Crystal & Space group & System & Method & Remark & Result & measured \\
\hline
Mn2CoNiGe2 & #187 & biaxially strained by -1.5% in the (0001) plane & PET-OMat-S (machine-learned potential) & - & total energy per atom referenced to zero strain 6.360 meV per atom; avg. in-plane stress (+ = tension) -5.595 GPa & - \\
MgHfTi2 & #25 & at 8 GPa & DFT (PBEsol) & - & V/N 17.5 Å³ per atom & - \\
MgNi2O4 & Fd-3m & spins alternating (001) planes & DFT (PBEsol) & - & mass density 4.985 g cm⁻³; nearest-neighbor distance averaged over all atoms 1.914 angstrom & - \\
Ru & Fm-3m & - & DFT-LDA & - & density of states within about 0.2 eV of the Fermi energy 1.099 states/eV per atom; average band velocity magnitude at E_F 6.700 10⁵ m/s & - \\
Pt4SiGe3 & Pm & +3% biaxial strain in the (100) plane & rSCAN & - & density of states within about 0.2 eV of the Fermi energy 0.305 states/eV per atom; total energy per atom referenced to zero strain 18.55 meV per atom; avg. in-plane stress (+ = tension) 5.856 GPa & - \\
NbWO4 & #31 & - & r2SCAN meta-GGA & - & density of states within about 0.4 eV of the Fermi energy 0.406 states/eV per atom & - \\
Sm2TiAlO6 & #123 & at 3 GPa & DFT (PBE) & - & V/N 11.3 Å³ per atom & - \\
CdCl2 & #136 & - & DFT (PBEsol) & - & E_f -1.12 eV atom⁻¹ & CdCl2 (C19, R-3m): formation enthalpy = -391.5 kJ/mol (298.15 K) \\
Th2AsO2I & #99 & - & r2SCAN meta-GGA & - & frequency of the lowest Γ-point optical mode (negative values denote imaginary frequencies) 59.66 1/cm & - \\
B1 AlN & - & biaxially strained by +0.8% in the (111) plane & GW (G0W0 from PBE) & - & calculated bandgap 5.85 eV & unstrained AlN (2H, P63mc): band gap = 6.2 eV (300 K) \\
AlVAs2I2 & #38 & ε_[100] = -3%, uniaxial & PBE+D3(BJ) & - & V/N 24.4 Å³ per atom & - \\
HfTi3Si8 & Amm2 & - & PET-OMAD-S (machine-learned potential) & - & V/N 14.4 Å³ per atom & - \\
V2H & #21 & - & DFT (PBE) & - & V/N 9.9 Å³ per atom & - \\
In2S2Se & #164 & - & r2SCAN+rVV10 & - & density of states within about 0.2 eV of the Fermi energy 0.183 states/eV per atom & - \\
Cu2HgCl4 & #121 & - & GFN1-xTB (tight binding) & doubtful: it relaxed to a cell whose proportions differ from the given one's by over 8% & V/N 25.8 Å³ per atom & - \\
Er4Co2InGe4 & C2/m & - & DFT (PBE) & - & a-axis lattice constant 15.34 angstrom; unit-cell edge length b 4.208 angstrom; lattice constant c 6.987 angstrom; β (conventional cell) 108.0 deg & - \\
Pb2SnTiO6 & #123 & at 12 GPa & DFT (PBEsol) & - & V/N 12.1 Å³ per atom & - \\
Al3PAs2 & #119 & ε_[100] = -2.25%, uniaxial & GW (G0W0 from PBE) & - & calculated bandgap 1.96 eV & - \\
Hf2N & #136 & - & r2SCAN+rVV10 & - & calculated bandgap 0.00 eV & - \\
Sc2HfO5 & Cmc21 & -3.6% uniaxial strain along [100] & r2SCAN meta-GGA & - & CBM effective mass 1.61 m₀ & - \\
cubic PbTiO3 & - & - & RPBE & doubtful: it includes the strain energy of another functional's geometry & E_f -2.11 eV atom⁻¹ & PbTiO3 (P4mm): formation enthalpy = -1191 kJ/mol (single crystal, 298 K, Knudsen effusion mass spectrometry with DSC heat capacities) \\
LiNbO3 & C2/m & +0.5% uniaxial strain along [010] & DFT (PBEsol) & - & V/N 12.0 Å³ per atom & unstrained LiNbO3 (R3c): volume = 10.62 Å³/atom (293 K, diffraction) \\
Mg2SSe & #115 & - & CHGNet 0.3.0 (machine-learned potential) & - & C44 10.11 GPa; isotropic Poisson ratio (VRH) 0.439; longitudinal sound velocity v_l (polycrystalline) 4.773 km/s; S-wave velocity of the polycrystalline material 1.573 km/s; Debye characteristic temperature from elastic data 182.0 K & - \\
Y4Sb2Se3 & #215 & - & r2SCAN meta-GGA & - & V/N 36.4 Å³ per atom & - \\
ZrSe2 & #137 & - & AM05 & - & V/N 23.3 Å³ per atom & - \\
Zn2AsBr & #166 & - & DFT (PBE) & without LO-TO splitting & highest phonon wavenumber at q = 0 (without LO–TO splitting) 179 1/cm & - \\
AgCuAl2 & #160 & - & EAM (force field) & doubtful: it relaxed to a cell whose proportions differ from the given one's by over 8%; without LO-TO splitting & highest phonon wavenumber at q = 0 (without LO–TO splitting) 287 1/cm & - \\
rhombohedral BaTiO3 & R3m & +3% biaxial strain in the (0001) plane & DFT (PBEsol) & - & total energy per atom referenced to zero strain 20.36 meV per atom; avg. in-plane stress (+ = tension) 8.118 GPa & - \\
BaPbTiSnO6 & #82 & - & DFT (PBEsol) & - & CBM effective mass 0.48 m₀ & - \\
In2SeS & - & sheet & MS2 & doubtful & ionisation energy 6.48 eV & - \\
Rb2BrI & #123 & - & GW (G0W0 from LDA) & - & calculated bandgap 6.10 eV & - \\
HfW2VN2 & P4mm & at 4 GPa & DFT-LDA & - & a-axis lattice constant 3.050 angstrom; lattice constant c 7.456 angstrom; mass density 14.97 g cm⁻³; nearest-neighbor distance averaged over all atoms 2.112 angstrom; minimum distance from N to its nearest neighbors 1.972 angstrom; longest N–neighbour distance in the first coordination sphere 2.235 angstrom & - \\